Simulation summary

According to PBE, orthorhombic K$_{2}$Na$_{2}$Pb$_{2}$P$_{3}$N [#42] has a heat of formation of 0.1 eV atom⁻¹.

According to PBE+D3(BJ), a 2D slab of trigonal TiSSe [#156] (1 layer) has a heat of formation of -1.2 eV atom⁻¹.

According to PBEsol, Ca2HfRuO6 [I4/m] has a heat of formation of -2.6 eV atom⁻¹.

At the PET-OMat-S (machine-learned potential) level, monoclinic Hf$_{4}$ZrTiN$_{6}$ [#12] shows a heat of formation of -1.8 eV atom⁻¹.

According to SevenNet-l3i5 (machine-learned potential), trigonal Si$_{3}$Sn$_{2}$C [#150] has a heat of formation of 0.3 eV atom⁻¹.

At the PBEsol level, triclinic InGa$_{2}$Al$_{3}$As$_{2}$P$_{4}$ [#1] shows a heat of formation of -0.4 eV atom⁻¹.

According to SCAN, orthorhombic Sr$_{2}$Pd$_{3}$AuGe$_{4}$ [#21] (remark: doubtful: it includes the strain energy of another functional's geometry) has a heat of formation of -0.8 eV atom⁻¹.

According to r2SCAN, cubic LaY$_{3}$Al$_{4}$O$_{12}$ [#229] has a heat of formation of -3.5 eV atom⁻¹.

According to PET-OMAD-S (machine-learned potential), rhombohedral InGaAsBi [#160] has a heat of formation of -0.1 eV atom⁻¹.

At the PBEsol level, tetragonal ordered In$_{0.2}$Ga$_{0.8}$ [#125] shows a heat of formation of 0.0 eV atom⁻¹.

At the PBE level, rhombohedral Ta$_{3}$CP$_{2}$ [#155] shows a heat of formation of -0.5 eV atom⁻¹.

At the SevenNet-l3i5 (machine-learned potential) level, In2Al3As5 [I-4m2] shows a heat of formation of -0.4 eV atom⁻¹.

At the PBE level, monoclinic Ni$_{3}$Sn$_{4}$ [#12] (remark: doubtful: it includes the strain energy of another functional's geometry) shows a heat of formation of -0.1 eV atom⁻¹. In the lab, it shows a formation enthalpy of -168 kJ/mol.

At the PET-OMat-S (machine-learned potential) level, zinc-blende CdS [F-43m] shows a heat of formation of -0.6 eV atom⁻¹. In the lab, it shows a formation enthalpy of -148 kJ/mol, or -0.765 eV per atom (give or take 0.022, at 298 K, by oxide melt solution calorimetry).

According to PET-MAD-S 1.6 (machine-learned potential), tetragonal ordered Sn$_{0.5}$Ge$_{0.25}$Si$_{0.25}$ [#115] has a heat of formation of 0.1 eV atom⁻¹.

At the PBE+D3(BJ) level, rhombohedral CdSnS$_{3}$ [#160] shows a heat of formation of -0.5 eV atom⁻¹.